## alpha-Zr2N2S, +2% biaxial strain in the (0001) plane, other dimensions held
DFT (LDA) results
direction-averaged hole mass mh (harmonic mean): 0.430 m_0

## calcite CaCO3 in R-3c
PBE+D3(BJ) results
direction-averaged hole mass mh (harmonic mean): 2.504 m_0

## ordered Mg0.5Hg0.5S in P-4m2, +1% biaxial strain in the (001) plane
DFT-PBE results
direction-averaged hole mass mh (harmonic mean): 0.358 m_0
total energy per atom referenced to zero strain: 0.694 meV atom⁻¹
mean in-plane stress σ∥ (positive = tensile): 0.465 GPa

## griceite (LiF), at 12 GPa
DFT-PBEsol results
remark: doubtful
direction-averaged hole mass mh (harmonic mean): 2.200 m_0

## CaMg2As2 in P-3m1
DFT-r2SCAN results
direction-averaged hole mass mh (harmonic mean): 0.287 m_0

## BeZnS2 in P3m1, +2% uniaxial strain along [0001]
WC results
direction-averaged hole mass mh (harmonic mean): 0.529 m_0
total energy per atom referenced to zero strain: 3.291 meV atom⁻¹
stress along the uniaxial loading direction (positive for tension): 3.338 GPa

## Mg2PI in R-3m
GLLB-SC results
direction-averaged hole mass mh (harmonic mean): 0.444 m_0

## cubic AlSb, +3.6% shear strain between [001] and [110]
DFT-PBEsol results
direction-averaged hole mass mh (harmonic mean): 0.178 m_0
VRH shear modulus G: 29.15 GPa
E_VRH: 74.01 GPa
total energy per atom referenced to zero strain: 4.396 meV atom⁻¹
τ_shear: 1.342 GPa
observed: unstrained AlSb (F-43m): hole mass = 0.4 m_e (mean value), shear modulus = 33 GPa (polycrystal, 298 K); unstrained AlSb (zincblende, F-43m): Young's modulus = 79.4 GPa (isotropic polycrystal average)

## Al3PAsSb in Imm2
PBEsol+D3(BJ) results
direction-averaged hole mass mh (harmonic mean): 0.240 m_0

## wurtzite CdS, at 4 GPa
DFT-PBEsol results
direction-averaged hole mass mh (harmonic mean): 0.329 m_0
observed: CdS (P63mc) at ambient pressure: hole mass = 0.8 m_e (300 K)

## alpha-Li2O, at 10 GPa
DFT (LDA) results
direction-averaged hole mass mh (harmonic mean): 1.313 m_0
VRH shear modulus G: 94.32 GPa
E_VRH: 228.5 GPa
elastic constant C11: 277.3 GPa
elastic constant C12: 59.42 GPa
observed: Li2O (Fm-3m) at ambient pressure: Young's modulus = 140 GPa (ceramic), C11 = 216 GPa, C12 = 21.5 GPa (300 K, inelastic neutron scattering)

## rock salt NaCl in Fm-3m
DFT-PBEsol results
direction-averaged hole mass mh (harmonic mean): 1.242 m_0

## Ca2AsBr in R-3m
WC results
direction-averaged hole mass mh (harmonic mean): 0.545 m_0

## Li2CaPbO4 in I-42m
DFT-PBE results
direction-averaged hole mass mh (harmonic mean): 4.857 m_0

## GaAlBP3 in P3m1
DFT-PBEsol results
direction-averaged hole mass mh (harmonic mean): 0.274 m_0

## chalcopyrite CuGaTe2
DFT-PBEsol results
direction-averaged hole mass mh (harmonic mean): 0.092 m_0
VRH shear modulus G: 26.59 GPa
E_VRH: 68.88 GPa
elastic constant C11: 79.32 GPa
elastic constant C12: 45.02 GPa
observed: Young's modulus = 60.4 GPa (chalcopyrite, ultrasound); CuGaTe2 (I-42d): hole mass = 0.65 m_e (powder, doped, 300 K, density-of-states mass from measured Seebeck and Hall data)

## LuNbO4 in I41/amd
DFT-PBEsol results
direction-averaged hole mass mh (harmonic mean): 1.449 m_0
VRH shear modulus G: 38.27 GPa
E_VRH: 105.4 GPa
elastic constant C11: 247.4 GPa
elastic constant C12: 82.75 GPa

## ordered In0.5Ga0.5N in P3m1, +1.2% biaxial strain in the (0001) plane
GLLB-SC results
direction-averaged hole mass mh (harmonic mean): 0.276 m_0

## La2O2Te in I4/mmm
DFT-PBEsol results
remark: doubtful
direction-averaged hole mass mh (harmonic mean): 0.490 m_0

## CdPbS2 in P-4m2
DFT (LDA) results
direction-averaged hole mass mh (harmonic mean): 0.753 m_0

## zinc-blende BP in F-43m, +1.5% biaxial strain in the (110) plane, other dimensions held
GFN1-xTB (tight binding) results
direction-averaged hole mass mh (harmonic mean): 0.234 m_0
total energy per atom referenced to zero strain: 6.910 meV atom⁻¹
mean in-plane stress σ∥ (positive = tensile): 5.948 GPa

## cubic CeO2, -0.75% biaxial strain in the (001) plane
WC results
remark: doubtful
direction-averaged hole mass mh (harmonic mean): 1.371 m_0

## B3 ZnO, at 6 GPa
revPBE+D3(BJ) results
direction-averaged hole mass mh (harmonic mean): 0.433 m_0
observed: ZnO (P63mc) at ambient pressure: hole mass = 0.59 m_e (overall value)

## B1 NaI
revTPSS results
direction-averaged hole mass mh (harmonic mean): 0.804 m_0